Calculated properties

crystal, symmetry, system, functional, remark, computed bandgap [eV], observed
α-GeTe, R3m, "(11-20) face, slab thickness = 16.6 Å", DFT (LDA), -, 0.55, bulk GeTe (R3m): optical gap 0.5 eV
In₃P₂As, P3m1, "(11-20) face, slab thickness = 6.4 Å", B3LYP, -, 1.66, -
pyrite-type ZnSe₂, -, "(110) face, slab thickness = 9.0 Å", HSE06@PBE, -, 1.72, -
matlockite PbFCl, P4/nmm, -, HSE06@PBE, -, 4.35, "optical gap 4.59 eV (single crystal, transmission edge)"
YCl₃, C2/m, -, DFT (LDA), -, 4.31, -
TiPI, P3m1, "isolated sheet, 2-layer-thick film", LDA (VWN), doubtful: the gap is so narrow that the bands may be crossed or inverted, 0.05, -
InGaS3, R3c, "(11-20) surface, 9.5 Å film", HSE06@PBE, -, 2.01, bulk InGaS3 (P61): band gap 2.73 eV (imaging spectroscopic ellipsometry)
Li2NbBiO6, R-3, "(11-20) surface, 10.5 Å film", HSE06@PBE, -, 2.19, -
In₆P₃Sb₂As, Cm, "(010) face, slab thickness = 19.5 Å", PW91, -, 0.38, -
wurtzite CdSe, -, "(10-10) face, slab thickness = 15.2 Å", DFT-HSE06, -, 1.92, bulk CdSe (P63mc): band gap 1.74 eV (300 K)
Ti₄CN, Cmmm, "(100) face, slab thickness = 7.1 Å", DFT-r2SCAN, -, 0.00, -
SnO₂, P3₁21, -, GLLB-SC, -, 4.20, SnO2 (P42/mnm): band gap 3.5 eV (approximate)
NbSi₂C₃, P3m1, -, DFT-r2SCAN, -, 0.00, -
HfZrSe₄, C2/m, "isolated sheet, 2-layer-thick film", PBE+D3(BJ), -, 0.31, -
NiAg₂Al₃, P4/mmm, "(110) face, slab thickness = 6.3 Å", DFT (LDA), -, 0.00, -
Li2TaNbO6, R3, -, GW (G0W0@PBEsol), -, 5.14, -